{"formula": "alpha-tin(II) sulfide", "xc": "r2SCAN", "volume [Å³ per atom]": 25.6, "observed": "volume 24.19 Å³/atom (diffraction)"}
{"formula": "LiSrCuF6", "sg": "P312", "case": "ε = +2.25% along [1-100], all other strain components zero", "xc": "HSE06", "calculated band gap [eV]": 4.17}
{"formula": "LaCoH6", "sg": "R-3m", "xc": "MS2", "volume [Å³ per atom]": 8.3}
{"formula": "cupric phosphide (Cu3P2)", "sg": "P-4m2", "xc": "r2SCAN+SOC", "density of states within about 0.2 eV of the Fermi level [states/eV per atom]": 0.387}
{"formula": "NaAlSe2", "sg": "C2/c", "xc": "r2SCAN", "remark": "without LO-TO splitting", "highest zone-center phonon [cm⁻¹]": 424}
{"formula": "Sr3Sb2O8", "sg": "R-3m", "xc": "HISS+SOC", "electron effective mass [electron masses]": 0.42}
{"formula": "WMo3Se4Te4", "sg": "P3m1", "case": "+1.12% shear strain between [1-100] and [11-20]", "xc": "HSE06+D3(BJ)", "calculated band gap [eV]": 0.74}
{"formula": "AgCuIn2Se4", "sg": "I-4", "case": "+4.5% shear strain between [001] and [100]", "xc": "PBEsol", "lowest optical phonon at the zone centre (negative if imaginary) [cm⁻¹]": 39.19}
{"formula": "NaAgYInI6", "sg": "R3", "case": "(0001) in-plane biaxial strain of +2%, no out-of-plane cell relaxation", "xc": "HSE06", "lowest optical phonon at the zone centre (negative if imaginary) [cm⁻¹]": 16.45}
{"formula": "wolframite-type scandium tantalate", "sg": "P2/c", "case": "uniaxially strained by -3% along [010]", "xc": "evGW@r2SCAN", "calculated band gap [eV]": 6.77}
{"formula": "Y3ZnAlIn", "sg": "I4/mmm", "xc": "r2SCAN+SOC", "volume [Å³ per atom]": 24.2}
{"formula": "lanthanum vanadate (LaVO4)", "sg": "I41/a", "case": "initially C2/c", "xc": "LDA", "formation energy [eV per atom]": -3.33}